Computed values

Formula; Symmetry; System; Method; Remark; Ionisation energy [eV]; measured
1T-PtSe2; P-3m1; sheet, 1 layer; DFT (LDA); -; 5.8; -
zinc-blende BP(110) surface; -; t_film = 6.4 Å; DFT (LDA); -; 5.9; -
ordered Sc0.8Al0.2N(110) surface; #12; t_film = 8.8 Å; SCAN; -; 3.3; -
Bi2S3; #166; two-dimensional structure, 2 monolayers; HSE06@PBE; -; 6.5; -
HfS2Se2Ti; #10; two-dimensional structure, 2 monolayers; r2SCAN+D3(BJ); -; 5.8; -
Ga3TeSe2; -; sheet; hybrid DFT (HSE06); doubtful: the run may have ended in a false, metastable or unconverged electronic or spin state; 6.1; -
α-GaLiO2(11-20) surface; -; t_film = 8.7 Å; HSE06@PBE; -; 7.2; -
CCdSiTe(11-20) surface; #156; t_film = 5.8 Å; DFT-PBEsol; -; 4.6; -
cubic BH4K(001) surface; #216; t_film = 10.0 Å; hybrid DFT (HSE06); -; 7.6; -
ordered Mg0.75Zn0.25O(010) surface; #12; t_film = 7.5 Å; hybrid DFT (HSE06); -; 5.6; -
GaS; R-3m; sheet, 2 layers; DFT (LDA); -; 6.0; GaS (P63/mmc): ionisation energy = 6.5 eV (ultraviolet photoemission in ultrahigh vacuum)
MoSeTe; #164; two-dimensional structure, 1-layer; RPBE; doubtful; 5.3; -
1T-HfS2; #164; two-dimensional structure, 1-layer; HSE06@PBE; -; 6.9; -
InAl2Sb3; I-4m2; (100) surface, 8.9 Å film; hybrid DFT (HSE06); -; 5.2; -
HgZnSeTe; P3m1; (11-20) surface, 4.3 Å film; DFT (r2SCAN); -; 5.9; -
O2Ti(B); #12; (100) facet, t_film = 11.8 Å; DFT-PBE; -; 7.5; TiO2 (anatase, I41/amd): ionisation energy = 7.3 eV (valence band maximum relative to vacuum)